DFT results

Compound; Space group; Case; Theory; Remark; Result; experimental value
Ti3ZnAl2; Cmmm; -; DFT (LDA); -; DOS near E_F (about ±0.2 eV) 0.889 states/eV per atom; -
H1 Na1 S1; P2₁/m, No. 11; -; DFT-PBEsol; -; "frequency of the lowest Γ-point optical mode (negative values denote imaginary frequencies) 74.98 cm-1; direction-averaged optical dielectric constant 3.501; direction-averaged n(0) 1.871"; -
S1 Se1 Sn1; I4₁md, No. 109; +1.5% uniaxial strain along [110]; DFT-PBEsol; -; "frequency of the lowest Γ-point optical mode (negative values denote imaginary frequencies) 49.06 cm-1; directionally averaged lattice thermal conductivity κ_L at room temperature 4.017 W m⁻¹ K⁻¹; κ_lat ⊥ c at room temperature 4.076 W m⁻¹ K⁻¹; c-axis phonon thermal conductivity κ_ph at room temperature 3.899 W m⁻¹ K⁻¹; orientation-averaged phonon thermal conductivity at room temperature for isotopically pure material 4.064 W m⁻¹ K⁻¹"; -
ScCdInO4; R3m; -; DFT-r2SCAN; -; E_f -2.33 eV atom⁻¹; -
Hf1 N2 Zr1; I4₁/amd, No. 141; -; SevenNet-0 (machine-learned potential); -; cell volume per atom 12.0 Å3/atom; -
O5 Ta2; Pmmn, No. 59; +3% uniaxial strain along [010], other dimensions held; DFT-HSE06; -; calculated minimum direct energy gap 4.237 eV; unstrained O5 Ta2 (Amm2): band gap 4.0 eV (powder, diffuse reflectance)
Be1 Hg1 S3 Zn1; Imm2, No. 44; +1.5% biaxial strain in the (100) plane, other dimensions held; DFT-PBEsol; -; "strain energy per atom 4.806 meV atom⁻¹; mean in-plane stress σ_∥ (positive = tensile) 2.598 GPa"; -
Ca1 Ge4 Ir4 Sr1; Cmmm, No. 65; +1.5% biaxial strain in the (001) plane, other dimensions held; DFT-PBEsol; -; "DOS near E_F (about ±0.2 eV) 0.274 states/eV per atom; strain energy per atom 7.032 meV atom⁻¹; mean in-plane stress σ_∥ (positive = tensile) 3.981 GPa"; -
Mn1 Te4 Ti1; P3̄m1, No. 164; -; rev-vdW-DF2; -; "DOS near E_F (about ±0.2 eV) 0.653 states/eV per atom; spin polarization near E_F -13.15 %; largest local spin magnetic moment μ_spin 2.944 μ_B"; -
Al5 As4 P1; Imm2, No. 44; -; DFT-r2SCAN; doubtful; effective mass of electrons 0.32 mₑ; -
Ba1 Mg1 N12; F222, No. 22; -; PBEsol+D3; -; E_f -0.30 eV atom⁻¹; -
Al1 Ga1 Hg1 S3 Se1; P1, No. 1; -2% biaxial strain in the (010) plane; DFT-HSE06; -; calculated minimum direct energy gap 2.533 eV; -
Mg1 S1 Se1 Te2 Tl2; P1, No. 1; -; DFT-HSE06; -; calculated energy gap 1.05 eV; -
Pb2Sn2SSe3; Pmm2; -1.5% uniaxial strain along [010]; DFT-r2SCAN; -; cell volume per atom 27.6 Å3/atom; -
Sb1 Sc4 Te4; C2/m, No. 12; -2% uniaxial strain along [001]; PET-MAD-S 1.6 (machine-learned potential); -; "strain energy per atom 2.461 meV atom⁻¹; uniaxial normal stress (compression negative) -1.392 GPa"; -
MoWV4; F-43m; -; DFT-HSE06; -; frequency of the lowest Γ-point optical mode (negative values denote imaginary frequencies) 170.6 cm-1; -